DFT results

Compound & Symmetry & Case & lab value & Theory & Cell volume per atom [A^3/atom] \\
\hline
trigonal InAlCO & No. 156 & - & - & DFT (PBEsol) & 13.7 \\
trigonal In2BSb3 & No. 164 & - & - & PET-OMAD-S (machine-learned potential) & 23.2 \\
monoclinic HfPtS4 & No. 10 & - & - & PBE+D3(BJ) & 19.8 \\
cubic BaZrO3 & - & uniaxial strain ∥ [111]: +2.4% & unstrained BaZrO3 (Pm-3m): volume 14.73 Å³/atom (diffraction) & vdW-DF2 & 16.2 \\
beta-GeTe & - & - & volume 26.81 Å³/atom (diffraction) & DFT (r2SCAN) & 26.5 \\
rhombohedral TaMnB4 & No. 160 & -1% (0001) biaxial strain & - & MACE-MPA-0 (machine-learned potential) & 8.7 \\
tetragonal Ca2In3As3 & No. 99 & uniaxial strain ∥ [110]: +0.5% & - & DFT (PBEsol) & 23.1 \\
cubic TlCl & No. 225 & uniaxial strain ∥ [001]: +1.5% & unstrained TlCl (Pm-3m): volume 29.68 Å³/atom (diffraction) & DFT (PBE) & 35.0 \\
monoclinic In4PAs2Sb & No. 6 & +1.5% (001) biaxial strain & - & DFT (PBEsol) & 29.6 \\
4H-ZnS & - & initially P63mc, polymorph 1 & volume 19.81 Å³/atom (4-layer polytype, diffraction) & Stillinger-Weber (force field) & 19.7 \\
trigonal SbB2As3 & No. 164 & - & - & DFT (LDA) & 17.2 \\
trigonal YMn2Sb2 & No. 164 & at p = 6 GPa & - & PET-OMat-S (machine-learned potential) & 22.1 \\
rhombohedral In2GaAlN4 & No. 160 & - & - & SevenNet-0+D3(BJ) (machine-learned potential) & 13.3 \\
orthorhombic BaCaHf2O6 & No. 38 & - & - & TPSS & 14.2 \\
orthorhombic PdGe & - & - & volume 15.75 Å³/atom (diffraction) & AM05 & 15.9 \\
monoclinic Zn2As2O7 & No. 12 & -1% (010) biaxial strain & unstrained Zn2As2O7 (C2/c): volume 12.13 Å³/atom (240 K, diffraction) & DFT (r2SCAN) & 11.8 \\
Pd4InBi & P-6m2 & at 8 GPa & - & AM05 & 16.5 \\
orthorhombic CsTlP2S6 & No. 44 & +2.4% (100) biaxial strain & - & PET-OMAD-S (machine-learned potential) & 28.0 \\
orthorhombic TiZr3O8 & No. 21 & - & - & DFT (r2SCAN) & 13.6 \\
orthorhombic PbSi3C2Ge2 & No. 38 & - & - & DFT (PBEsol) & 17.0 \\
InGaAl3P5 & Imm2 & -2.4% biaxial strain in the (010) plane & - & GFN1-xTB (tight binding) & 21.9 \\
cubic LiAgTe & No. 216 & - & - & MACE-MPA-0 (machine-learned potential) & 24.3 \\
orthorhombic Ho2DyMn & No. 62 & - & - & DFT (PBE) & 26.3 \\
wurtzite GaAs & No. 186 & uniaxial strain ∥ [1-100]: -2.4% & unstrained GaAs (F-43m): volume 22.59 Å³/atom (diffraction) & GFN1-xTB (tight binding) & 23.8 \\
rhombohedral MgZnTe2 & No. 160 & uniaxial strain ∥ [11-20]: -1.5% & - & vdW-DF-cx & 31.7 \\
cubic BaTiO3 & Pm-3m & - & volume 12.89 Å³/atom (diffraction) & DFT (PBEsol) & 12.5 \\
tetragonal Fe6CoNi5 & No. 123 & +3% (001) biaxial strain & - & MACE-MPA-0 (machine-learned potential) & 11.7 \\
Al5P3As2 & I-4m2 & -2.25% biaxial strain in the (110) plane & - & PET-OMat-S+D3(BJ) (machine-learned potential) & 20.7 \\
tetragonal BiCrO3 & No. 99 & at p = 6 GPa & BiCrO3 (C2/c) at ambient pressure: volume 11.77 Å³/atom (80 K, diffraction) & DFT (PBEsol) & 11.3 \\
cubic MoNiAl2 & No. 225 & - & - & DFT (PBE) & 13.7 \\
Al3BN4 & P3m1 & - & - & PET-OMat-S (machine-learned potential) & 9.5 \\
wurtzite GaN & - & at p = 3 GPa & GaN (P63mc) at ambient pressure: volume 11.52 Å³/atom (diffraction) & PET-OMAD-S (machine-learned potential) & 11.2 \\